Compound  Symmetry  Case  expt.  Functional  Remark  V/N [Å³/atom]
CuO  P42/mmc  -  CuO (C2/c): volume 9.85 Å³/atom (diffraction)  PET-OMAD-S (machine-learned potential)  -  10.7
Hf2Co3Al  R-3m  -  -  r2SCAN  -  13.9
AuSnSb  P213  -  -  r2SCAN  -  24.9
HfTe  I4_1md, No. 109  -  -  MS-PBEl  -  23.0
In4Co4BiSb3  P-43m, No. 215  -  -  PBEsol  -  19.5
NbF4 (niobium tetrafluoride)  I4/mmm, No. 139  -1% uniaxial strain along [100]  -  rVV10  -  13.3
B3 aluminum arsenide  -  -  volume 22.67 Å³/atom (diffraction)  SCAN  -  22.8
FeRh2In  P4/mmm, No. 123  at 12 GPa  -  r2SCAN  -  14.1
Al3PN2  P3m1, No. 156  -  -  r2SCAN  -  13.3
CaMn2As2  P-3m1, No. 164  -  -  PBEsol  not the ground state  18.1
Ag4SiGeTe6  Cm, No. 8  -  -  SevenNet-l3i5 (machine-learned potential)  -  31.8
Ga2InB2P5  Cm, No. 8  -  -  PBEsol  -  17.1